When BiGaO4 [Cmmm] is calculated with r2SCAN meta-GGA, the r2SCAN electron-phonon coupling constant λ at a doping of 0.05 electrons per atom is 0.43, the logarithmic average phonon frequency ω_log at a doping of 0.05 electrons per atom in r2SCAN is 36.0 meV, the superconducting T_c from an anisotropic r2SCAN calculation with 0.05 extra electrons/atom is 2.9 K and the superconducting critical temperature T_c with 0.05 added electrons per atom in r2SCAN is 2.3 K. We ran r2SCAN meta-GGA on SiSe [Cmc21] and found that its ΔH_f is -0.34 eV atom⁻¹. When baddeleyite (zirconia) is calculated with r2SCANh, the calculated minimum vertical gap between the valence and conduction bands is 5.09 eV, the calculated electronic band gap E_g with SOC included is 5.05 eV, the ρ_calc is 5.81 g/cm^3 and the energy relative to the most stable decomposition products is -370 meV atom⁻¹. As measured, it has a smallest direct gap of 5.3 eV (monoclinic, electron energy loss spectroscopy), a band gap of 5.5 eV and a density of 5.69 g/cm³ (baddeleyite, pigment, specific gravity). We ran r2SCAN+rVV10 on Sr3Zn2P4 [C2/m] and found that its shear modulus is 39 GPa and its modulus of elasticity is 97 GPa. When Li2BaGeSe4 [I-42m] is calculated with HSE06 hybrid DFT, the net magnetic moment μ is 0.00 μB per atom. When BaMn2O4 [Pbcm] is calculated with r2SCAN+U, the largest atomic magnetic moment is 3.24 Bohr magnetons, the saturation magnetic polarisation J_s is 0.00 T and the energy of the lowest non-ferromagnetic order relative to the ferromagnetic state is -56 meV per magnetic atom. When the (01-13) surface of Bi4In2Se9 [P-3c1] is calculated with r2SCAN+rVV10 (remark: perhaps lowered by a distortion), the surface energy γ is 0.42 J m⁻². We ran Boltzmann equation in the hybrid HSE06 on BeZnSi2As4 [I-4] (temperature: 300) and found that its direction-averaged lattice thermal conductivity κ_lat at 300 K from the HSE06 phonon BTE is 39.53 W/(m·K), its lattice thermal conductivity along the least conductive direction at 300 K (BTE, HSE06) is 37.32 W/(m·K), its ratio of maximum to minimum directional lattice thermal conductivity at 300 K from the Boltzmann transport equation with HSE06 is 1.09, its mean frequency-normalised phonon linewidth at 300 K from HSE06 Boltzmann transport is 0.39 % and its relative weight of the Wigner coherence term in κ_lat at 300 K (BTE with the HSE06 hybrid functional) is 0.14 %. When InSnSb [P3m1] is calculated with r2SCAN+rVV10, the shear modulus is 24 GPa and the modulus of elasticity is 61 GPa. We ran r2SCAN with the gap of HSE06, with independent particles on calcium orthostannate [Pbam] and found that its thin-film extinction coefficient (k) at λ = 633 nm is 0.00 and its film RI at 633 nm is 1.89. When the ScSbTe3(0001) surface [R3m] is calculated with r2SCAN+rVV10, the surface energy γ is 0.25 J m⁻². When Ti3SiN2 [P6_3/mmc] is calculated with r2SCAN meta-GGA, the minimum over directions of the phonon-limited resistivity ρ at 300 K (r2SCAN, with SOC correction if any) is 49.32 micro-ohm cm. When KIrSe2 [R-3m] is calculated with r2SCAN meta-GGA, the bulk modulus K is 63 GPa. We ran r2SCAN meta-GGA on LiLaSe2 [R-3m] and found that its ΔH_f is -1.97 eV atom⁻¹. We ran r2SCAN meta-GGA on Hf3TiN4 [Pm-3m] and found that its largest atomic magnetic moment is 0.24 Bohr magnetons, its saturation magnetic polarisation J_s is 0.00 T, its modulus of the electron spin polarization P(E_F) is 0.00 % and its energy of the lowest non-ferromagnetic order relative to the ferromagnetic state is -13 meV per magnetic atom. We ran r2SCAN+rVV10 on Pr3SbO3 [C2/m] and found that its bulk modulus K is 94 GPa. When rubidium hydrogen selenate [P2_12_12_1] is calculated with BSE on r2SCAN, the O K-edge linear dichroism is 2.93 Mb and the E_CBM − E_peak for the first O K-edge XANES peak (BSE) is 3.7 eV. We ran DFT (PBEsol) on RbW2O6 [Fd-3m] and found that its mean atomic volume is 15.2 Å³/atom. When the (10-2) surface of CeTeO5 [C2/c] is calculated with r2SCAN meta-GGA, the surface energy γ is 0.91 J m⁻². When Dy6Fe2In [Immm] is calculated with r2SCAN meta-GGA (remark: 4f moments left out; the magnetic order is undecided), the largest atomic magnetic moment is 2.39 Bohr magnetons, the saturation magnetic polarisation J_s is 0.11 T, the modulus of the electron spin polarization P(E_F) is 24 % and the energy of the lowest non-ferromagnetic order relative to the ferromagnetic state is 1 meV per magnetic atom. We ran HSE06 hybrid DFT on ZrTe4 [P21/m] and found that its calculated minimum vertical gap between the valence and conduction bands is 0.71 eV and its calculated electronic band gap E_g with SOC included is 0.47 eV. When Hg2ZnTe3 [Imm2] (temperature: 300) is calculated with HSE06 hybrid DFT, the lattice thermal conductivity along the most conductive direction at 300 K from the Boltzmann transport equation with HSE06 is 1.54 W/(m·K), the isotopically pure mean κ_L at 300 K (HSE06, BTE) is 1.41 W/(m·K), the four-phonon scattering rate normalized to the total rate for heat-carrying phonons at 300 K (BTE at the HSE06 level) is 27.9 %, the thermal-conductivity-weighted median phonon mean free path at 300 K from HSE06 BTE calculations is 78.7 nm, the a-axis lattice thermal conductivity at 300 K (BTE, HSE06) is 1.54 W/(m·K) and the κ_L along b at 300 K (BTE, HSE06) is 1.33 W/(m·K). When BaAg4Te3 [Cmcm] (element: Te) is calculated with r2SCAN+rVV10, harmonic, the lowest zone-center optical phonon frequency from r2SCAN (imaginary modes shown as negative) is 13 cm⁻¹, the maximum Γ-point phonon frequency ω_max (r²SCAN, no non-analytic term correction) is 145 cm⁻¹, the minimum r2SCAN phonon frequency at cell-doubling zone-boundary points (negative if imaginary) is 7 cm⁻¹, the r2SCAN most negative phonon frequency (0 if no imaginary modes) is 0 cm⁻¹, the highest lattice vibrational frequency from the r2SCAN meta-GGA is 145 cm⁻¹ and the phonon DOS centroid (r2SCAN) is 81 cm⁻¹. We ran r2SCAN meta-GGA on NaNi3O6 [C2/m] and found that its shear modulus is 43 GPa and its modulus of elasticity is 109 GPa. We ran r2SCAN+rVV10 on HgGaSbTe [R3m] (remark: without scattering by electrons) and found that its r2SCAN phonon thermal conductivity in the a direction at 300 K from Boltzmann transport theory is 2.13 W/(m·K), its lattice contribution to the thermal conductivity along b at 300 K (Boltzmann transport, r2SCAN meta-GGA) is 2.13 W/(m·K), its c-axis lattice thermal conductivity at 300 K from the Boltzmann transport equation with r2SCAN is 1.15 W/(m·K), its r2SCAN-BTE orientationally averaged lattice thermal conductivity at 300 K in the isotopically pure limit is 1.82 W/(m·K) and its max. principal κ_L (300 K, BTE, r2SCAN) is 2.13 W/(m·K). We ran r2SCAN+D4 on IOF3 [P212121] and found that its net magnetic moment μ is 0.00 μB per atom. We ran r2SCAN meta-GGA on Mn12Fe17 [I-43m] and found that its calculated electronic band gap is 0.00 eV. When LuMnGe2 [Cmmm] is calculated with r2SCAN meta-GGA, the ρ_calc is 8.72 g/cm^3, the energy relative to the most stable decomposition products is -18 meV atom⁻¹, the E_coh is 4.38 eV atom⁻¹ and the DOS at the Fermi level is 0.34 per eV per atom. When the orthorhombic CaVO3(1 2 0) surface [Pnma] is calculated with r2SCAN meta-GGA, the surface energy γ is 0.95 J m⁻². When Pt3Se4 [P2/m] is calculated with r2SCAN meta-GGA, the ΔH_f is -0.24 eV atom⁻¹. We ran r2SCAN meta-GGA on cubic gallium arsenide and found that its ε_inf is 11.64, its lowest zone-centre optical mode frequency is 265 cm⁻¹ and its highest Γ-point phonon frequency including LO–TO splitting is 287 cm⁻¹. Experiment gives GaAs (F-43m) an electronic permittivity of 10.9 (used at 9-11 um). When ZrSnO4 [Cmmm] is calculated with HSE06 hybrid DFT, the absolute Raman efficiency of the dominant line above 50 cm⁻¹ at the HSE06 level is 101.9 10⁻⁹ per cm and steradian, the sum of HSE06 scattering efficiencies of all Raman peaks above 50 cm⁻¹ excluding longitudinal optical phonons is 244.2 10⁻⁹ per cm and steradian, the area of the dominant Raman line normalised to that of the whole spectrum, from the HSE06 hybrid functional is 42 % and the ω_max(Γ) in HSE06 without LO-TO splitting is 775 cm⁻¹.